Simulation summary

Compound & Symmetry & Case & observed & Method & Result \\
\hline
fluorite zirconia & - & - & a = 5.117 Å (cubic fluorite, high-temperature phase) & PBE0 & lattice constant a 5.071 Å \\
NbFeSb & F-43m & - & a = 5.949 Å (polycrystal, 95.1% dense, X-ray diffraction) & r2SCANh & lattice constant a 5.899 Å \\
ilmenite sodium bismuthate & R-3, no. 148 & - & volume 14.31 Å³/atom (diffraction) & B3LYP & volume 14.8 Å³ per atom \\
tetragonal BiOI & P4/nmm & - & - & PBE & formation energy -0.95 eV per atom \\
AgCs$_2$F$_4$ & Cmce, no. 64 & on the r2SCAN structure & AgCs2F4 (phase not stated): optical gap 2.2 eV (charge-transfer absorption, optical absorption) & PBE0 & calculated band gap 3.20 eV \\
rutile manganese(II) fluoride & P4$_2$/mnm, no. 136 & on the r2SCAN+U structure & band gap 9.0 eV (rutile) & r2SCAN+U with independent particles and HSE06's gap, where absorption reaches 1 per μm & calculated optical gap 5.65 eV \\
Rb$_2$In$_2$Te$_6$O$_{16}$ & P-1, no. 2 & on the r2SCAN structure & - & r2SCANh & calculated band gap 4.22 eV \\
C15 Ir$_2$Y & - & - & formation enthalpy -178.2 kJ/mol, or -0.6156 eV/atom (powder, direct synthesis calorimetry at 1473 K) & HSE06, corrected for spin-orbit coupling & formation energy -0.88 eV per atom \\